Calculated properties

PdPtBrCl₃, atomically thin sheet by HSE06 → calculated band gap 2.68 eV
SnGeSi4 in Imm2, (010) surface, 6.1 Å film, hydrogen-capped by PW91 → calculated band gap 1.13 eV
BCT-ZnO by PW91 → calculated band gap 0.97 eV [experiment: ZnO (adamantine, P63mc): band gap 3.3 eV (300 K)]
Ta₂O₅(010) slab in Cmmm, #65, 19.5-Å-thick slab by HSE03 → calculated band gap 2.10 eV [experiment: bulk Ta2O5 (phase not stated): band gap 4.0 eV (approximate)]
LiSbSe2 in P21/m by PBE (remark: doubtful: the gap is so narrow that the bands may be crossed or inverted) → calculated band gap 0.04 eV
InAs, (110)-oriented film, approximately 11 Å thick by HSE06 → calculated band gap 1.29 eV
YZnAsO in P4/nmm, #129 by HSE06@PBE → calculated band gap 1.90 eV [experiment: band gap 1.9 eV (optical)]
Mn₂Fe₃ in C2/m, #12 by PBEsol → calculated band gap 0.00 eV
HfTiO4 in C2/m by HSE06 → calculated band gap 4.88 eV [experiment: HfTiO4 (orthorhombic, Pbcn): optical gap 3.42 eV (film, as deposited, indirect allowed transition, XPS Hf:Ti 0.48:0.52, optical absorption)]
In₂GaP₂Sb in P3m1, #156 by r2SCAN → calculated band gap 0.00 eV
ZrTi₃O₈ in I4̄2m, #121 by HSE06 → calculated band gap 3.97 eV
TiVSi₄(010) slab in P2₁/m, #11, 3.6-Å-thick slab by r2SCAN → calculated band gap 0.00 eV
CSi₃ in C2/m, #12 by revTPSS → calculated band gap 0.00 eV
Td-WTe₂, atomically thin sheet, 2 layers thick by rVV10 → calculated band gap 0.00 eV [experiment: WTe2 (6-layer polytype, Pmn21): band gap 0.03 eV (film, doped, 2 layers, 10 K, ARPES)]
Ba₂SrSi₆ in C2/m, #12 by LDA → calculated band gap 0.00 eV
3C-SiC by HSE06@PBE → calculated band gap 2.28 eV [experiment: band gap 2.39 eV (cubic, 300 K)]